Simulation summary

Crystal & Symmetry & Case & Functional & Remark & Result & measured \\
\hline
InPt2Y2 & No. 127 & +1.5% (001) biaxial strain & r2SCAN & - & lattice parameter a 7.882 Å; length of lattice vector c 3.590 Å; crystal density 10.17 g/cm3; average nearest-neighbor distance 2.915 Å; shortest Y nearest-neighbour distance 2.870 Å; maximum first-shell bond length around yttrium 2.980 Å & - \\
Fe2CuAgO4 & No. 187 & - & r2SCAN & - & lattice parameter a 3.023 Å; length of lattice vector c 11.99 Å; crystal density 6.077 g/cm3; average nearest-neighbor distance 1.960 Å & - \\
BiTiF6 & R-3 & +1.5% uniaxial strain along [0001] & r2SCAN & doubtful & lattice parameter a 5.292 Å; length of lattice vector c 15.24 Å & - \\
Al6GaP2As5 & No. 44 & - & r2SCAN & - & lattice parameter a 3.973 Å; length of lattice vector b 3.974 Å; length of lattice vector c 39.26 Å; crystal density 3.580 g/cm3; average nearest-neighbor distance 2.427 Å & - \\
CdAsI & No. 11 & -3% (001) biaxial strain & rVV10 & - & lattice parameter a 4.390 Å; length of lattice vector b 4.034 Å; length of lattice vector c 11.68 Å; crystal density 5.138 g/cm3; average nearest-neighbor distance 2.679 Å; shortest Cd nearest-neighbour distance 2.680 Å & - \\
Sn5S2SeTe2 & No. 166 & external pressure of 4 GPa & r2SCAN & - & lattice parameter a 4.213 Å; length of lattice vector c 51.02 Å; crystal density 6.299 g/cm3; average nearest-neighbor distance 2.936 Å; shortest Te nearest-neighbour distance 3.084 Å; maximum first-shell bond length around tellurium 3.084 Å & - \\
bismuth niobate & No. 36 & +1% uniaxial strain parallel to [100] & HSE06 & - & lattice parameter a 3.931 Å; length of lattice vector b 15.09 Å; length of lattice vector c 5.631 Å; crystal density 7.274 g/cm3; average nearest-neighbor distance 2.001 Å; shortest Bi nearest-neighbour distance 2.234 Å & unstrained BiNbO4 (phase not stated): density = 7.297 g/cm³ (from XRD lattice parameters) \\
bronze-phase titania & - & - & r2SCAN & - & lattice parameter a 12.21 Å; length of lattice vector b 3.744 Å; length of lattice vector c 6.560 Å; crystal density 3.699 g/cm3; average nearest-neighbor distance 1.856 Å; conventional unit-cell parameter β 107.0 ° & a = 12.197, b = 3.754, c = 6.535 Å (on the paper's own axes), density = 3.73 g/cm³ (TiO2(B), monoclinic) \\